{"formula": "ZrSnPo", "sg": "No. 129", "xc": "r²SCAN", "phonon contribution to the resistivity at T = 300 K along the best-conducting axis [μΩ·cm]": 26.67, "maximum-to-minimum directional resistivity ratio": 7.35, "ρph(77 K) from Ziman's formula with r2SCAN [μΩ·cm]": 6.31, "r2SCAN phonon-limited TCR at 300 K [% per K]": 0.36, "τ_Drude (300 K, r2SCAN) [fs]": 33.1, "ħω_p (r²SCAN) [eV]": 1.99}
{"formula": "TcRh₂", "sg": "No. 187", "xc": "GGA-PBEsol", "resistivity of a square wire of width 8 nm at 300 K [μΩ·cm]": 11.1}
{"formula": "GeSb₂Se₄", "sg": "No. 166", "xc": "r²SCAN", "atomic volume [Å3/atom]": 26.8}
{"formula": "Ge₆HBr₅", "sg": "No. 156", "xc": "vdW-DF-cx", "atomic volume [Å3/atom]": 26.2}
{"formula": "Cs₂W₃O₉(TeO₃)", "sg": "No. 173", "xc": "r²SCAN", "remark": "without LO-TO splitting", "ω_max(Γ) [cm-1]": 971}
{"formula": "Rb₂NbVO₆", "sg": "No. 12", "xc": "HSE", "computed energy band gap [eV]": 4.60}
{"formula": "Mg2GaSbO6", "sg": "R3", "xc": "HSE", "E_form [eV/atom]": -2.13}
{"formula": "ScHfTi₂N₄", "sg": "No. 194", "xc": "r2SCAN, from the optical spectrum", "Drude plasma frequency [eV]": 3.73}
{"formula": "Rh6Sn5B2", "sg": "P-62m", "xc": "r²SCAN", "computed energy band gap [eV]": 0.00}
{"formula": "Tl3MoO3F3", "sg": "R3", "xc": "r²SCAN", "high-frequency dielectric constant ε∞ (r2SCAN)": 4.06}
{"formula": "NaLiWO₄", "sg": "No. 63", "xc": "r2SCAN, of the electrons alone", "refraction index": 1.649, "linear birefringence": 0.065}
{"formula": "La₃Ir₄Ge₁₃", "sg": "No. 223", "xc": "r²SCAN", "net magnetization [Bohr magnetons per atom]": 0.00}
{"formula": "BaAu", "sg": "Pm-3m", "xc": "anisotropic Eliashberg theory in PBEsol", "Tc (aniso. Eliashberg) [K]": 0.6}
{"formula": "La₂ThIn", "sg": "No. 123", "xc": "r²SCAN", "energy above the convex hull of competing phases [meV/atom]": 83, "density of states at the Fermi energy [per eV per atom]": 1.33}
{"formula": "CsHS", "sg": "P4/nmm", "xc": "r²SCAN", "E_form [eV/atom]": -0.92, "measured": "CsHS (Pm-3m): formation enthalpy = -263.2 kJ/mol"}
{"formula": "Sc₆RhTe₂", "sg": "No. 189", "xc": "r2SCAN+rVV10", "atomic volume [Å3/atom]": 21.8, "measured": "volume = 22.00 Å³/atom (diffraction)"}